DFT results

MACE-MPA-0 (machine-learned potential) run on IrSn4 (space group Ccce), +0.75% biaxial strain in the (001) plane finished: mean atomic volume = 24 Å³/atom [expt.: unstrained IrSn4 (I41/acd): volume = 22.66 Å³/atom (diffraction)]
DFT-PBE run on HfZrO4 (space group P4/mmm), at 8 GPa finished: mean atomic volume = 11 Å³/atom
DFT-PBEsol run on KBiF4 (space group Cmmm) finished: mean atomic volume = 20 Å³/atom
PET-OMat-S+D3(BJ) (machine-learned potential) run on InGa3TeSe3 (space group P3m1), +1% [11-20] uniaxial strain finished: mean atomic volume = 27 Å³/atom
DFT-PBE run on Eu2SSe (space group R-3m) finished: mean atomic volume = 27 Å³/atom
DFT (LDA) run on β-RuTa finished: mean atomic volume = 15 Å³/atom [expt.: volume = 16.19 Å³/atom (diffraction)]
PET-OMat-S (machine-learned potential) run on Ta3VO10 (space group Pm), +2% uniaxial strain along [100] finished: mean atomic volume = 14 Å³/atom
WC run on GaAlNAs (space group P3m1) finished: mean atomic volume = 16 Å³/atom
MACE-MPA-0+D3(BJ) (machine-learned potential) run on Cd3S2Se (space group P-3m1) finished: mean atomic volume = 21 Å³/atom
bond-order (force field) run on Cd3SeTe2 (space group I-4m2), -1.2% [100] uniaxial strain finished: mean atomic volume = 32 Å³/atom
DFT-PBE run on Hg2STe (space group R3m) finished: mean atomic volume = 32 Å³/atom
MACE-MPA-0+D3(BJ) (machine-learned potential) run on KLaHf2O6 (space group P4/mmm) finished: mean atomic volume = 14 Å³/atom
SevenNet-l3i5+D3(BJ) (machine-learned potential) run on hafnium(IV) oxide (space group P3_121) (remark: doubtful) finished: mean atomic volume = 25 Å³/atom [expt.: HfO2 (P21/c): volume = 11.53 Å³/atom (diffraction)]
DFT-PBE run on In4AsSb3 (space group R3m) finished: mean atomic volume = 35 Å³/atom
DFT (LDA) run on Na3Hg (space group Fm-3m) finished: mean atomic volume = 24 Å³/atom
PET-OMat-S (machine-learned potential) run on AlIn3As4 (space group P-43m) finished: mean atomic volume = 28 Å³/atom
PBE+D3(BJ) run on In4SbBi3 (space group P4mm) finished: mean atomic volume = 29 Å³/atom
PET-OMat-S (machine-learned potential) run on MgPt (space group R-3m) finished: mean atomic volume = 17 Å³/atom
PBE+D3 run on BaClI (space group F-43m) finished: mean atomic volume = 41 Å³/atom
PET-MAD-S 1.6 (machine-learned potential) run on Ba2PbZr3O9 (space group P4/mmm), external pressure of 5 GPa finished: mean atomic volume = 14 Å³/atom
PET-OMat-S (machine-learned potential) run on Mg2SSe (space group P3m1) finished: mean atomic volume = 25 Å³/atom
DFT (LDA) run on AlBN2 (space group Cm) finished: mean atomic volume = 9 Å³/atom
DFT-PBEsol run on silicon(IV) oxide (space group I4_1/amd) finished: mean atomic volume = 9 Å³/atom [expt.: SiO2 (P3221): volume = 12.56 Å³/atom (diffraction)]
DFT-r2SCAN run on antiperovskite Mn3PdN (space group Pm-3m) (remark: not the ground state; doubtful) finished: mean atomic volume = 13 Å³/atom [expt.: volume = 12.60 Å³/atom (diffraction)]
SevenNet-l3i5 (machine-learned potential) run on Sc3AlN4 (space group Cmmm) finished: mean atomic volume = 11 Å³/atom
MACE-MPA-0 (machine-learned potential) run on Ru3Ni5Ge2Si2 (space group P3m1), (0001) in-plane biaxial strain of +0.8% finished: mean atomic volume = 12 Å³/atom
GFN1-xTB (tight binding) run on SnGe7 (space group R3m), -1.5% biaxial strain in the (0001) plane finished: mean atomic volume = 25 Å³/atom
PET-MAD-S 1.6 (machine-learned potential) run on Zn2SSe (space group Ima2) finished: mean atomic volume = 21 Å³/atom
Tersoff (force field) run on ZB gallium monoarsenide, (110) in-plane biaxial strain of -1% finished: mean atomic volume = 22 Å³/atom [expt.: unstrained GaAs (F-43m): volume = 22.59 Å³/atom (diffraction)]
PET-OMat-S (machine-learned potential) run on Fe2Pt3Ni3 (space group P4mm) finished: mean atomic volume = 13 Å³/atom
MACE-MPA-0 (machine-learned potential) run on cubic perovskite thallium manganese trifluoride (remark: not the ground state) finished: mean atomic volume = 16 Å³/atom
DFT-PBE run on NbTiSiGe (space group Pmmm) finished: mean atomic volume = 16 Å³/atom